Computed values

| Crystal | Space group | Case | Theory | Volume per atom [Å³ per atom] | measured |
|---|---|---|---|---|---|
| VSr2O4I | #57 | - | r²SCAN | 18.4 | - |
| CsSc16Te20 | P2/m | - | r2SCAN+rVV10 | 29.3 | - |
| Re2Mo3Ba3Cs2O20 | #82 | - | r²SCAN | 18.6 | - |
| strontium platinum fluoride (SrPtF6) | #148 | - | r2SCAN0 | 16.1 | - |
| InMg3LiTeSe4 | #1 | - | r2SCAN+rVV10 | 27.3 | - |
| Ba2Ni2GeP | Cmc21 | - | r²SCAN | 23.8 | - |
| Al7Ga8ZnPbAg15Se32 | #81 | - | HSEsol | 24.4 | - |
| beryllium carbonate (BeCO3) | #148 | - | r2SCAN+rVV10 | 12.2 | - |
| Ni2LiSbTe2 | #194 | - | r²SCAN | 20.1 | - |
| TaVO5 | P4/n | - | r2SCAN+U+rVV10 | 12.6 | TaVO5 (Pnma): volume = 16.19 Å³/atom (diffraction) |
| TaSc6Te7I7 | #143 | - | r2SCAN+D4 | 33.2 | - |
| rubidium calcium hafnium oxide (Rb2CaHfO4) | #13 | - | r²SCAN | 16.0 | - |
| ruthenium aluminum hydride (Ru8Al16H) | #25 | spin-restricted | r²SCAN | 13.3 | - |
| orthorhombic lanthanum orthotantalate | - | - | HSE | 13.7 | volume = 13.72 Å³/atom (diffraction) |
| TmTaO4 | P2/c | - | HSE | 11.9 | - |
| tantalum tungsten gallium boride (TaW2Ga2B4) | #71 | - | r²SCAN | 10.8 | - |
| AlZnON | #26 | - | r²SCAN | 11.0 | - |
| Au8Sc6SrKGe8 | #143 | - | r²SCAN | 20.1 | - |
| Sb9Te4 | #166 | - | r2SCAN+D4 | 31.4 | - |
| sodium tin phosphide (NaSnP) | #160 | - | HSE06+D3 | 24.0 | - |
| Ir4Pt3PdNi8O32 | #25 | - | r²SCAN | 9.9 | - |
| Sc-Co-Ga compound ScCoGa | #62 | - | r²SCAN | 15.4 | - |
| Sc-Pt compound ScPt7 | #139 | - | r²SCAN | 15.6 | - |
| mercury germanide (Hg3Ge23) | #223 | - | r²SCAN | 23.1 | - |
| Ni-Pt compound NiPt2 | #164 | - | GGA-PBEsol | 13.7 | - |
| ordered Mn3Fe2Ge1.5Si1.5 | #189 | - | r²SCAN | 12.9 | - |
| cesium cobalt oxide (CsCo3O6) | #63 | - | r²SCAN | 14.3 | - |
| Mg6Ge9N16 | #1 | - | r²SCAN | 12.0 | - |
| gamma-indium sesquiselenide | - | - | r2SCAN+rVV10 | 29.0 | volume = 28.22 Å³/atom (diffraction) |
| Sc4Ge5Cl | #63 | - | r2SCAN+rVV10 | 18.7 | - |
| CsLi3Ba4As3 | P-6m2 | - | r2SCAN+rVV10 | 36.2 | - |
| TaWB2 | C2/m | - | r²SCAN | 10.8 | - |